TPSS run on Ti2RuB2 [P4/mbm] finished: calculated band gap E_g = 0.00 eV
HSE06 hybrid DFT run on monoclinic CdHgSe3Zn [Cm] finished: calculated band gap E_g = 1.08 eV
r2SCAN meta-GGA run on hexagonal Ge2Mo3Nb3Si [P-62m] finished: calculated band gap E_g = 0.00 eV
GW (G0W0@PBE) run on hexagonal AuO2Sc [P6_3/mmc] finished: calculated band gap E_g = 2.84 eV
MS-PBEl run on 4H-tin disulfide finished: calculated band gap E_g = 1.26 eV; vs expt.: band gap 2.22 eV (4-layer polytype, optical absorption)
HSEsol run on trigonal In2NP [P3m1], (0001) biaxial strain, ε_∥ = +1.5%, ε_⊥ = 0 finished: calculated band gap E_g = 0.00 eV
DFT (PBEsol) run on GeSi2 [Imm2] finished: calculated band gap E_g = 0.43 eV
HLE16 run on cubic LiPbRhTi [F-43m], under an applied pressure of 10 GPa finished: calculated band gap E_g = 0.86 eV
BLYP run on tetragonal In3P2Sb [I-4m2], under an applied pressure of 2 GPa finished: calculated band gap E_g = 0.00 eV
DFT (PBEsol) run on Zr2Au3Ag [P4mm] finished: calculated band gap E_g = 0.00 eV
HSE06 hybrid DFT run on cubic GaGeLi [F-43m], using the LiAlGe cell parameters finished: calculated band gap E_g = 0.43 eV
PBEsol0 run on tetragonal Na2NbO4Tl [I-42m], -2% biaxial strain parallel to (001) finished: calculated band gap E_g = 5.11 eV
optPBE-vdW run on tetragonal CdMg2O4Zn [P-4m2], uniaxially strained by +1% along [001], zero transverse strain finished: calculated band gap E_g = 1.38 eV
HSE06 hybrid DFT run on monoclinic F8Pb2Sn [C2/m] finished: calculated band gap E_g = 5.61 eV
SCAN run on YMgPd6 [P4/mmm] finished: calculated band gap E_g = 0.00 eV
BEEF-vdW run on trigonal SSe3Zr2 [P-3m1] finished: calculated band gap E_g = 0.53 eV